- AgV<sub>2</sub>Te<sub>4</sub> (space group #141): r2SCAN + spin-orbit coupling Ag orbital magnetic moment (spin quantization axis along c) 0.005 μB, V orbital magnetic moment (spin quantization axis along c) -0.046 μB, Ag orbital moment for magnetization along the a axis 0.006 μB, V orbital moment for magnetization along the a axis -0.032 μB
- Fe<sub>2</sub>SnBr<sub>6</sub>Cl<sub>2</sub> (space group #147): r2SCAN+U+rVV10 Bader volume averaged over Fe sites 12.3 Å^3, Bader volume averaged over Sn sites 22.9 Å^3, Bader volume averaged over Br sites 37.8 Å^3, Bader volume averaged over Cl sites 35.1 Å^3
- (H3O)SO3Cl (space group Pnma): r2SCAN+rVV10 volume 12.1 A^3/atom
- quadruple perovskite Cu<sub>3</sub>Mn<sub>4</sub>ThO<sub>12</sub>: r2SCAN+U volume 10.0 A^3/atom [expt.: volume 9.96 Å³/atom (diffraction)]
- KZnMnCl5 (space group C2/c): DFT-HSE06 largest magnitude of the magnetisation integrated over one Mn-centred atomic sphere 4.43 μB
- FeCoGa<sub>2</sub> (space group #123): DFT-r2SCAN shear modulus 46.7 GPa, Young's modulus 128 GPa, Poisson's coefficient ν 0.37, crystal density 8.75 g/cm^3, K 160 GPa, elastic anisotropy (universal index) 23
- Sc<sub>4</sub>Ir<sub>2</sub>Cu (space group #166): DFT-r2SCAN mean net atomic charge of Sc from Bader analysis 1.53 e, mean net atomic charge of Ir from Bader analysis -2.64 e, mean net atomic charge of Cu from Bader analysis -0.83 e
- Mg<sub>2</sub>Co<sub>3</sub>Cu (space group #166): DFT-r2SCAN intensity reflection coefficient at 450 nm 56 %, intensity reflection coefficient at 550 nm 58 %, intensity reflection coefficient at 633 nm 63 %, intensity reflection coefficient at 650 nm 64 %
- Mo<sub>3</sub>ReBe<sub>8</sub> (space group #156): DFT-r2SCAN Bader volume averaged over Mo sites 16.9 Å^3, Bader volume averaged over Re sites 27.4 Å^3, Bader volume averaged over Be sites 5.0 Å^3
- GaZrBr<sub>7</sub> (space group #7): r2SCAN+rVV10 magnitude of the Zr quadrupole coupling constant 20.9 MHz, highest zero-field quadrupole resonance frequency of the Zr nuclei 6.01 MHz
- Fr<sub>2</sub>VBr<sub>6</sub> (space group #139): r2SCAN+U+rVV10 effective DOS N<sub>v</sub> (T = 300 K) 2.2e+20 cm⁻³, separation of the two highest valence bands in the VBM spin channel 0.00 eV, energy spacing ΔE between the α- and β-spin valence-band tops 0.01 eV
- ScHf<sub>2</sub>Pd<sub>2</sub> (space group #127): DFT-r2SCAN ε<sub>1</sub> at 633 nm -6.7, dielectric loss factor ε″ at 633 nm wavelength 21
- YPd<sub>14</sub>Bi (space group #123): DFT-r2SCAN N(E<sub>F</sub>) 1.03 per eV per atom
- Hg2TeS (space group I-42d): DFT-HSE06 computed band gap including spin-orbit coupling 0.00 eV
- CaNi<sub>2</sub>Ga<sub>5</sub> (space group #71): DFT-r2SCAN Bader volume averaged over Ca sites 14.3 Å^3, Bader volume averaged over Ni sites 15.7 Å^3, Bader volume averaged over Ga sites 17.1 Å^3
- LiBiO<sub>2</sub> (space group #72): r2SCAN + spin-orbit coupling energy separation of the spin-split valence bands 0.00 meV, VB spin-splitting coefficient α 0.00 eV Å, conduction-band spin splitting Δ<sub>c</sub> 0.00 meV, spin-splitting coefficient α for conduction electrons 0.00 eV Å
- Sr3Ag2In9 (space group Immm): DFT-r2SCAN intensity reflection coefficient at 450 nm 65 %, intensity reflection coefficient at 550 nm 64 %, intensity reflection coefficient at 633 nm 64 %, intensity reflection coefficient at 650 nm 65 %
- FePt<sub>5</sub> (space group #38): DFT-r2SCAN Fe 3d PDOS at E<sub>F</sub> (states/eV/Fe atom) 0.59, Pt 5d PDOS at E<sub>F</sub> (states/eV/Pt atom) 0.80
- Sr<sub>3</sub>Rh<sub>7</sub>Cu<sub>2</sub> (space group #166): DFT-r2SCAN compression modulus 126 GPa
- Y2ScZrBi4 (space group P2/m): r2SCAN+rVV10 unscreened Drude plasma frequency ħω_p 3.33 eV, smallest eigenvalue of the unscreened plasma frequency tensor 3.21 eV, lowest-energy plasmon 15.38 eV, solar absorptance at zero transmittance 56 %, light transmittance τ<sub>v</sub> of a 10 nm layer 28 %, hyperbolic bandwidth 0.00 eV
- HfTiAs (space group #139): DFT-r2SCAN zz component of the Hf electric-field-gradient tensor in its principal axis system -15.9 ×10²¹ V/m², electric field gradient asymmetry η at the hafnium nucleus 0.00, magnitude of the Hf quadrupole coupling constant 1297 MHz, highest zero-field quadrupole resonance frequency of the Hf nuclei 278 MHz, zz component of the Ti electric-field-gradient tensor in its principal axis system -3.34 ×10²¹ V/m², electric field gradient asymmetry η at the titanium nucleus 0.00
- NaLi<sub>3</sub>Zn<sub>4</sub>F<sub>12</sub> (space group #204): DFT-r2SCAN electron effective mass for density of states calculations 0.54 m₀, effective conduction band density of states (300 K) 1e+19 cm⁻³, E<sub>CB2</sub> − E<sub>CB1</sub> 4.44 eV, hole effective mass m<sub>h</sub>* 2.2 m₀, hole DOS mass m<sub>dh</sub> 6.6 m₀, effective DOS N<sub>v</sub> (T = 300 K) 4.2e+20 cm⁻³
- Mg<sub>3</sub>TaIr<sub>4</sub> (space group #123): DFT-r2SCAN unscreened Drude plasma frequency ħω_p 5.25 eV, smallest eigenvalue of the unscreened plasma frequency tensor 4.88 eV, lowest-energy plasmon 17.24 eV, solar absorptance at zero transmittance 44 %, light transmittance τ<sub>v</sub> of a 10 nm layer 19 %, hyperbolic bandwidth 0.00 eV
- Ta<sub>6</sub>VMo<sub>5</sub> (space group #71): DFT-r2SCAN 5d orbital population per Ta atom (occupied states) 3.9, DOS-weighted average of E − E<sub>F</sub> over occupied Ta 5d states -2.06 eV, 3d orbital population per V atom (occupied states) 3.8, DOS-weighted average of E − E<sub>F</sub> over occupied V 3d states -1.48 eV, 4d orbital population per Mo atom (occupied states) 5.4, DOS-weighted average of E − E<sub>F</sub> over occupied Mo 4d states -2.00 eV
- LaPdO3 (space group R-3c): DFT-r2SCAN plasma energy ħω_p 3.51 eV, Fermi-surface rms average of v<sub>F</sub> 4.45 ×10⁵ m/s, product of electrical resistivity ρ and carrier mean free path λ 19.0 ×10⁻¹⁶ Ω m², smallest principal plasma frequency 3.37 eV, largest principal plasma frequency 3.58 eV, ρλ product along the best axis 18.5 ×10⁻¹⁶ Ω m²
- VRu<sub>3</sub> (space group #194): DFT-r2SCAN V magnetic moment 0.52 μB, Ru magnetic moment -0.10 μB
- LiV4S8 (space group C2/m): DFT-r2SCAN E<sub>form</sub> -1.15 eV atom⁻¹
- Ba<sub>5</sub>Re<sub>3</sub>O<sub>15</sub>(NO<sub>3</sub>) (space group #185): DFT-r2SCAN crystal density 6.06 g/cm^3
- Zr<sub>6</sub>RuBi<sub>2</sub> (space group #189): DFT-r2SCAN total DOS at the Fermi energy calculated with SOC 0.90 per eV per atom
- La<sub>2</sub>SbTe<sub>3</sub> (space group #129): r2SCAN+rVV10 E<sub>form</sub> -1.56 eV atom⁻¹
- BaCa<sub>2</sub>Ir (space group #63): r2SCAN+rVV10 plasma energy ħω_p 2.71 eV, Fermi-surface rms average of v<sub>F</sub> 3.95 ×10⁵ m/s, product of electrical resistivity ρ and carrier mean free path λ 27.3 ×10⁻¹⁶ Ω m², smallest principal plasma frequency 2.52 eV, largest principal plasma frequency 2.82 eV, ρλ product along the best axis 25.5 ×10⁻¹⁶ Ω m²
- C<sub>13</sub>H<sub>8</sub>AgF<sub>3</sub>N<sub>2</sub>O<sub>3</sub>S<sub>2</sub> (space group #2): r2SCAN+rVV10 mean net atomic charge of F from Bader analysis -0.68 e